First-principles data

Ag2Ba2O2Se [Immm, #71] by M08-SO => calculated smallest direct gap 2.760 eV
O1-NiO2 by MS0 => calculated smallest direct gap 1.753 eV
Ag2RbCsSSe [Amm2, #38] by LAK => calculated smallest direct gap 2.107 eV
Li3VO4 [I-43m] by evGW0@r2SCAN => calculated smallest direct gap 5.279 eV [expt.: Li3VO4 (Pmn21): optical gap = 3.87 eV (single crystal, UV-visible transmission edge)]
KHBr2 [I4/mcm, #140] by PBE0 => calculated smallest direct gap 6.174 eV
ZrNaPO5 [C2/c, #15], +2.4% biaxial strain in the (001) plane by r²SCAN => calculated smallest direct gap 4.654 eV
MgCdC2N4 [R-3m] by HSE06 => calculated smallest direct gap 4.436 eV, hole mass (harmonic mean over directions) 1.137 m_e
CdBr2, ultrathin sheet, +1% uniaxial strain in its plane, at right angles to a shortest lattice vector by HSE06 => calculated smallest direct gap 4.263 eV
Ge2N2O [Cmc2_1, #36], +3.38% shear strain between [100] and [010] by rSCAN => calculated smallest direct gap 3.511 eV
Al2SeSCl2 [Pm, #6] by TASK => calculated smallest direct gap 5.253 eV
CClN [Pmmn, #59] by DD-r2SCANH => calculated smallest direct gap 9.934 eV
PbAgSeF [P4/nmm, #129], +1% biaxial strain in the (001) plane by HSE06 => calculated smallest direct gap 2.392 eV, energy relative to the unstrained cell 0.879 meV/atom, mean in-plane stress, positive in tension 0.820 GPa
Ba4AgAuO6 [Cmcm] by SCAN => calculated smallest direct gap 2.337 eV
hexachlorobenzene (C6Cl6), +1% biaxial strain in the (100) plane, other dimensions held by HSE06+D3 => calculated smallest direct gap 4.664 eV, energy relative to the unstrained cell -0.040 meV/atom, mean in-plane stress, positive in tension 0.117 GPa
InSe [C2/m, #12] by r2SCANh (remark: doubtful: the k-points may have missed a band edge, or a crossing of bands) => calculated smallest direct gap 2.172 eV [expt.: InSe (rhombohedral, R3m): smallest direct gap = 1.35 eV]
AlCuSc2O5 [P3m1, #156] by evGW0@r2SCAN => calculated smallest direct gap 1.454 eV
PdRbCsSi2 [P3m1, #156] by HSE06 => calculated smallest direct gap 0.959 eV, hole mass (harmonic mean over directions) 0.653 m_e
ScRbSSe [R3m, #160] by DD-PBE0 => calculated smallest direct gap 3.332 eV
TeO2 [C2, #5] by HSE06+D3(BJ) => calculated smallest direct gap 3.962 eV [expt.: TeO2 (alpha-TeO2 (paratellurite), P41212): smallest direct gap = 3.79 eV (powder, diffuse reflectance spectroscopy)]
PtSn2ZrSe8 [P2/m, #10], at 2 GPa by HSE06+D3 => calculated smallest direct gap 0.925 eV
orthorhombic PbCsBr3, -1% biaxial strain in the (010) plane by HSE06@PBE => calculated smallest direct gap 3.760 eV
InSeO3F [P-1], on the lattice of ScSeO3F by MN15 => calculated smallest direct gap 6.589 eV, median energy of the optical transitions 12.10 eV
C14H8Se2 [Pbca, #61], at 1 GPa by HISS => calculated smallest direct gap 3.432 eV, hole mass (harmonic mean over directions) 1.280 m_e
RbLiCrO4 [P63] by r²SCAN => calculated smallest direct gap 3.320 eV